DFT-LDA gives a (010)-oriented Al2 Ti1 surface (Pmmn) (9.4 Å slab) (remark: doubtful: it includes the strain energy of another functional's geometry) a specific surface energy of 1.81 J m⁻².
r²SCAN predicts that a (100) slab of Ga3 La1 Zn1 (with a thickness of about 9 Å) (remark: doubtful) has an average DOS within approximately ±0.2 eV of the Fermi level of 0.394 states/eV per atom.
r²SCAN predicts that the neutral Ti vacancy (site 2 of 2) in Hf1 O8 Si1 Ti2 (P2) (calculated in a cell of 24 atoms) has a net spin magnetic moment per cell of 4 Bohr magnetons and a highest spin moment of any atom of 0.771 Bohr magnetons.
MACE-MPA-0 (machine-learned potential) gives the (100) surface of α-TeO2 (P41212) (9.7 Å film) a specific surface energy of 0.37 J m⁻².
vdW-DF3-opt1 gives Ba1 Cu2 Ni1 (R-3m) an average DOS within approximately ±0.2 eV of the Fermi level of 0.576 states/eV per atom and a mean Fermi speed of 4.466 10⁵ m/s.
r²SCAN predicts that a (100) slab of Cr1 Mo1 W1 (film thickness ~9 Å, plane indexed on the ordered lattice, Mn replacing the outermost Cr atoms) has a magnetic moment of 0.30 μB/atom.
r²SCAN gives Cu4 Ir3 Pt1 (C2/m) an average DOS within approximately ±0.4 eV of the Fermi level of 1.055 states/eV per atom.
Experimentally, YNiGe3 (Cmmm) has a band gap of 0 eV (a metal, no gap). HSE predicts that YNiGe3 (Cmmm) has a theoretical energy band gap of 0.00 eV.